Calculated properties

With PBEsol+SOC, we obtain for HfZrIr2Co2In2 (P-4m2) a magnetic moment per atom of 0.25 Bohr magnetons per atom.
Calculations on TiTa2Mo (F-43m, #216) with DFT-r2SCAN yield a longitudinal acoustic velocity (polycrystalline average) of 4.542 km s⁻¹, a S-wave velocity of the polycrystalline material of 1.960 km s⁻¹ and a Debye temperature from elastic constants of 256.3 K.
With DD-r²SCANH, we obtain for YTaO4 (Cmc21, #36) (uniaxial [001] strain of +3%) a theoretical bandgap of 5.78 eV. When unstrained YTaO4 (phase not stated) is measured, the optical gap is 5.0 eV (luminescence excitation spectrum).
Calculations on HfV3Al2C2 (P3m1, #156) with PET-OMAD-S (machine-learned potential) (remark: without LO-TO splitting) yield a top zone-centre optical mode of 700 cm⁻¹.
With r²SCAN+D3(BJ), we obtain for Ga2O3 (Pnma) (+1.5% uniaxial strain along [100]) a distance from Ga to its farthest first-shell neighbor of 1.981 angstrom and an average Poisson strain of -0.478 %.
Calculations on CBr2Se4 (Pna21, #33) (uniaxial [010] strain of +0.75%) with HSE06+D3 yield a cell length a of 21.20 angstrom, a length of lattice vector b of 4.475 angstrom, a c-axis lattice parameter of 8.554 angstrom, a ρ_calc of 3.992 g/cm^3, an average nearest-neighbor distance of 2.114 angstrom and a shortest C nearest-neighbour distance of 1.828 angstrom. Experimentally, CBr2Se4 (Pna21) has a = 21.169, b = 4.176, c = 8.496 Å (diffraction, on the paper's own axes).
Calculations on Ta3VMn4Co8 (Pm-3m, #221) ((111)-plane biaxial strain: +0.5%) with DFT-PBEsol yield a cell length a of 5.838 angstrom, a ρ_calc of 10.73 g/cm^3, an average nearest-neighbor distance of 2.494 angstrom, a shortest Co nearest-neighbour distance of 2.463 angstrom, a distance from Co to its farthest first-shell neighbor of 2.982 angstrom and an out-of-plane strain ε⊥ for the (111) orientation of -0.368 %.
Calculations on MgGa2HfO6 (R3) (+3% uniaxial strain along [0001]) with MACE-MPA-0+D3(BJ) (machine-learned potential) yield an atomic volume of 10.8 Å3/atom.
With DFT-HSE06, we obtain for AgAuZnSiS4 (I-4, #82) an atomic volume of 20.8 Å3/atom.
Calculations on NbPd4Au3 (I4/mmm, #139) with PET-OMat-S (machine-learned potential) yield a compression modulus of 156 GPa.
Calculations on CrAl4 (I4/m, #87) (AFM, alternating (001) planes) with DFT-HSE06 yield an electronic density of states near the Fermi level (within about 0.4 eV) of 0.330 states/eV per atom and a maximum site-projected spin moment of 3.132 Bohr magnetons.
With DFT-HSE06, we obtain for L12 Fe3Ga (uniaxial [110] strain of -1%) a magnetic moment per atom of 1.99 Bohr magnetons per atom.
Calculations on Ca2HfSe4 (I4/mmm, #139) with PET-MAD-S 1.6 (machine-learned potential) yield a lowest optical-branch frequency at the BZ center (negative for an imaginary mode) of -76.17 cm⁻¹.
Calculations on Sr5N2Se2 (C2/m, #12) (at 2 gigapascals) with DFT-HSE06 yield a theoretical bandgap of 1.60 eV.
Calculations on MoCr2Ge (Ama2, #40) with MACE-MPA-0 (machine-learned potential) yield a compression modulus of 209 GPa.
Calculations on TiCr2RuC2 (P63/mmc, #194) with DFT-PBEsol yield an atomic volume of 10.2 Å3/atom.